Al1 Cr1 Gd3 S7 in P1 by r²SCAN -> shear modulus G 33.7 GPa, Young's modulus 86.0 GPa, ν 0.28, crystal density 5.10 g/cm3, bulk modulus B 64.4 GPa, universal anisotropy 0.20
Be1 Cr1 S7 Sm3 in P63 by r²SCAN -> shear modulus G 39.5 GPa, Young's modulus 98.0 GPa, ν 0.24, crystal density 4.91 g/cm3, bulk modulus B 62.5 GPa, universal anisotropy 0.07
C10H5Ag2N3O4 in Cc by r2SCAN+rVV10 -> shear modulus G 11.9 GPa, Young's modulus 31.0 GPa, ν 0.31, crystal density 2.90 g/cm3, bulk modulus B 17.6 GPa, universal anisotropy 28
S7 Sc5 in C2/m by r²SCAN -> shear modulus G 47.3 GPa, Young's modulus 121 GPa, ν 0.28, crystal density 3.22 g/cm3, bulk modulus B 89.9 GPa, universal anisotropy 0.63
Au2 Sc3 in P4/mbm by r²SCAN -> shear modulus G 27.3 GPa, Young's modulus 75.1 GPa, ν 0.37, crystal density 8.43 g/cm3, bulk modulus B 99.0 GPa, universal anisotropy 1.3
Cu1 Ge4 Ni3 Y2 in P-4m2 by r²SCAN -> shear modulus G 58.9 GPa, Young's modulus 153 GPa, ν 0.30, crystal density 7.37 g/cm3, bulk modulus B 129 GPa, universal anisotropy 0.32
Au1 C2 Ga1 Ti4 in P-6m2 by r²SCAN -> shear modulus G 90.6 GPa, Young's modulus 229 GPa, ν 0.26, crystal density 7.29 g/cm3, bulk modulus B 160 GPa, universal anisotropy 0.20
In3 Ir2 Zr3 in P-62m by r²SCAN -> shear modulus G 62.4 GPa, Young's modulus 162 GPa, ν 0.30, crystal density 10.3 g/cm3, bulk modulus B 135 GPa, universal anisotropy 0.28
Cu6 Se8 Ti1 V1 in P-4m2 by r²SCAN -> shear modulus G 20.4 GPa, Young's modulus 51.3 GPa, ν 0.26, crystal density 5.21 g/cm3, bulk modulus B 35.7 GPa, universal anisotropy 0.25
Al2 Au2 Ca1 Mg2 in R-3m by r²SCAN -> shear modulus G 37.1 GPa, Young's modulus 93.2 GPa, ν 0.26, crystal density 6.16 g/cm3, bulk modulus B 56.1 GPa, universal anisotropy 0.99
NbRuIrPt in Pmmm by r²SCAN -> shear modulus G 190 GPa, Young's modulus 473 GPa, ν 0.24, crystal density 16.2 g/cm3, bulk modulus B 307 GPa, universal anisotropy 0.32
C2 Ga1 Nb4 Sn1 in P-6m2 by r²SCAN -> shear modulus G 95.4 GPa, Young's modulus 243 GPa, ν 0.27, crystal density 8.00 g/cm3, bulk modulus B 178 GPa, universal anisotropy 0.32
Au5 Pt1 Zn6 in Immm by r²SCAN -> shear modulus G 19.5 GPa, Young's modulus 55.9 GPa, ν 0.43, crystal density 14.1 g/cm3, bulk modulus B 140 GPa, universal anisotropy 27
VCr3 in Immm by r²SCAN -> shear modulus G 89.3 GPa, Young's modulus 212 GPa, ν 0.19, crystal density 6.66 g/cm3, bulk modulus B 113 GPa, universal anisotropy 0.36
Cr1 F3 in Fd-3m by r2SCAN+U -> shear modulus G 43.0 GPa, Young's modulus 105 GPa, ν 0.22, crystal density 2.75 g/cm3, bulk modulus B 62.7 GPa, universal anisotropy 0.17; vs measured: Cr1 F3 (R-3c): bulk modulus 29.2 GPa (high-pressure neutron powder diffraction); Cr1 F3 (rhombohedral, R-3c): density 3.8 g/cm³
Mn2 S4 Zn1 in Fd-3m by r²SCAN -> shear modulus G 17.3 GPa, Young's modulus 48.4 GPa, ν 0.40, crystal density 3.90 g/cm3, bulk modulus B 83.2 GPa, universal anisotropy 16